Simulation summary

Compound  Symmetry  Case  Functional  Remark  Result  experiment
rhombohedral MgCrF6  R-3, rhombohedral  -  r2SCAN  -  bulk modulus 28 GPa  -
3R-Y2Ni7  -  -  r2SCAN  -  density 7.86 g/cm³; energy above competing phases -2 meV/atom; cohesive energy 4.87 eV/atom; states at Fermi level 0.76 per eV per atom  -
cubic ReOs3  Pm-3m, cubic  -  r2SCAN  -  magnetic moment 0.00 μB/atom  -
double perovskite Ba2DyReO6  -  -  r2SCAN  4f moments left out  largest atomic moment 0.86 μB; magnetisation 0.00 T; size of the spin polarisation at Fermi level 0.00 %; lead of parallel spins over the best other order -10 meV per magnetic atom  -
CuHgSeI  Pna21  -  r2SCAN+rVV10  -  magnetic moment 0.00 μB/atom  -
triclinic RbH2I3O9  P1, triclinic  element: O, site: O18  the Bethe-Salpeter equation for an X-ray absorption spectrum (on r2SCAN's bands)  -  cross-section at the first peak of the O K edge by the Bethe-Salpeter equation 2.97 Mb  -
chalcopyrite-type ZnGeP2  -  temperature: 300  HSE06+D3  -  lattice thermal conductivity in its best direction at 300 K by the Boltzmann equation in HSE06 48.74 W/(m K); mean lattice thermal conductivity with one isotope of each element at 300 K by the Boltzmann equation in HSE06 53.71 W/(m K); share of the heat-carrying phonons' scattering that is by four-phonon collisions at 300 K by the Boltzmann equation in HSE06 9.7 %; free path beyond which half of the heat is carried at 300 K by the Boltzmann equation in HSE06 577.6 nm; lattice thermal conductivity along a at 300 K by the Boltzmann equation in HSE06 48.74 W/(m K); lattice thermal conductivity along b at 300 K by the Boltzmann equation in HSE06 48.74 W/(m K)  thermal conductivity = 35 W/(m K) (in the basal plane, 300 K)
monoclinic Sr4LaTi5O15  C2/m, monoclinic  -  r2SCAN+rVV10  -  magnetic moment 0.00 μB/atom  -
RbAuS  Cmcm  -  a photodiode's simulation (drift-diffusion, with HSE06's gap and carriers and r2SCAN+rVV10's spectrum)  for evenly absorbed light, since the calculation absorbs none  photodiode bandwidth 0.68 GHz; saturation current density 106.0 A/cm²  -
orthorhombic MoPt4  Immm, orthorhombic  -  r2SCAN  -  formation energy -0.24 eV/atom  -
orthorhombic Sc3TiN4  Cmmm, orthorhombic  -  r2SCAN  -  lowest plasma frequency of any direction 4.68 eV; highest plasma frequency of any direction 4.90 eV; plasma frequency along a 4.71 eV; plasma frequency along b 4.68 eV; plasma frequency along c 4.90 eV; root-mean-square Fermi velocity 7.37 10⁵ m/s  -
Ni5Rh4  I4/mmm  -  LDA  -  density 11.24 g/cm³; energy above competing phases 54 meV/atom; states at Fermi level 1.86 per eV per atom  -